Simulation summary

LAK run on Ta2O5 (Cmmm), (010) surface, 6.5 Å film finished: electron affinity χ = 3.3 eV [experiment: Ta2O5 (phase not stated): electron affinity 3.3 eV]
GGA-PBEsol run on CuAu-ordered AlAs₂In, neutral point defect V_As, 32-site supercell (remark: doubtful) finished: M_tot per cell = 0.001 Bohr magnetons, largest atomic spin magnetic moment = 0.000 Bohr magnetons
HSE06 run on WMoSe4 (P-6m2), As substituting for Se (next to 3 Mo), 1 in 16 finished: calculated largest eigenvalue gap in the neighborhood of the Fermi level = 1.055 eV, calculated energy of the lowest unoccupied state relative to the highest occupied state = 0.000 eV [experiment: Mo0.5W0.5Se2 (monolayer, P63/mmc): optical gap 1.65 eV (monolayer, 12 K, photoluminescence)]
GGA-PBE run on OZr₃ (P6₃22), neutral point defect Oᵢ, 24-site supercell finished: density of states N(E) averaged over approximately E_F ± 0.4 eV = 0.626 states/eV per atom
PBE0@PBE run on AlSe (C2/m), sheet, 2 layers finished: electron affinity χ = 2.9 eV
PET-OMat-S (machine-learned potential) run on Ge₄Hf₃Si₂ (C222) finished: modulus of rigidity (Hill average) = 71.13 GPa, VRH Young's modulus = 178.1 GPa, ω_max(Γ) of the simulation cell = 312.7 cm⁻¹
GGA-PBEsol run on Al₃GaIn₂N₆ (Cm), neutral point defect V_Al (site 2 of 3), 36-site supercell finished: M_tot per cell = 3.001 Bohr magnetons, largest atomic spin magnetic moment = 0.422 Bohr magnetons
PBE+D3 run on rutile GeO2 (P42/mnm), (100) surface, 11.1 Å film finished: electron affinity χ = 6.2 eV
LDA run on BaTe₆Zr (Amm2), neutral point defect V_Te (site 1 of 6), 32-site supercell finished: density of states N(E) averaged over approximately E_F ± 0.4 eV = 0.406 states/eV per atom
PET-OMat-S (machine-learned potential) run on AgAl₁₂Au₂CuLa₄ (I4mm) finished: E_form = -0.6 eV/atom
PET-OMat-S (machine-learned potential) run on Cr₃Te₆V (R3̄) (remark: doubtful: the cell and its end members may not have kept one structure) finished: ΔH_mix relative to V₂Te₃ (R3̄) and Cr₂Te₃ (R3̄) = -27.03 meV/atom
optB88-vdW run on zabuyelite (Li2CO3) (C2/c), (001) surface, 11.2 Å film finished: electron affinity χ = 1.4 eV
HSE06@PBE run on Al₂O₃ (R3m), (112̄0) slab, 10.6 Å thick film finished: calculated lowest direct bandgap = 5.134 eV [experiment: bulk Al2O3 (sapphire, R-3c): band gap 8.86 eV (perpendicular orientation)]
PBE+D3(BJ) run on 2H-SnS2 (P-3m1), sheet, 4 layers finished: calculated lowest direct bandgap = 1.690 eV [experiment: bulk SnS2 (CdI2 type (C6), P-3m1): smallest direct gap 2.88 eV (direct transition, optical absorption)]
HSE06@PBE run on HfSSe (P3m1), freestanding sheet, thickness of 5 layers finished: calculated lowest direct bandgap = 2.433 eV
LDA run on α-GeSe (Pnma), freestanding sheet, thickness of 2 layers finished: electron affinity χ = 3.9 eV [experiment: GeSe (Pnma): electron affinity 4.27 eV (ionisation energy less the band gap)]
GGA-PBEsol run on tetragonal zircon BiO₄V (I4₁/amd) finished: V/N = 14 Å³/atom [experiment: volume 14.63 Å³/atom (diffraction)]
MACE-MPA-0 (machine-learned potential) run on TaW (Cmmm), (010) slab, 11.6 Å thick film finished: surface energy σ = 2.8 J m-2
GGA-PBEsol run on Hf₃N₄Ti (Pm3̄m), point defect Zr_Ti, 1 of 4 replaced finished: a-axis lattice constant = 4.452 Å, mean dopant-site bond length (CN = 6) = 2.280 Å, lattice volume change on a per-atom basis = 1.138 %
MACE-MPA-0 (machine-learned potential) run on C₅Mo₆ (C2/m) finished: modulus of rigidity (Hill average) = 105.5 GPa, VRH Young's modulus = 278.8 GPa, Hill-averaged Poisson ratio = 0.321, v_L (polycrystal) = 6.907 km s⁻¹, transverse elastic wave velocity in the polycrystal = 3.548 km s⁻¹, θ_D from the mean sound velocity = 524.9 K
GGA-PBEsol run on AgAsIP (Pmm2), point defect S_As, 1 of 8 replaced finished: density of states N(E) averaged over approximately E_F ± 0.4 eV = 0.310 states/eV per atom
PET-OMat-S (machine-learned potential) run on Co₃Ni₂ (C2/m) finished: bulk modulus K = 174 GPa
r²SCAN run on BaCl2 (P-62m), (10-10) surface, 13.8 Å film finished: surface energy σ = 0.3 J m-2
GGA-PBEsol run on full-Heusler GeLiPd₂, (110) slab, 8.5 Å thick film finished: density of states N(E) averaged over approximately E_F ± 0.2 eV = 0.390 states/eV per atom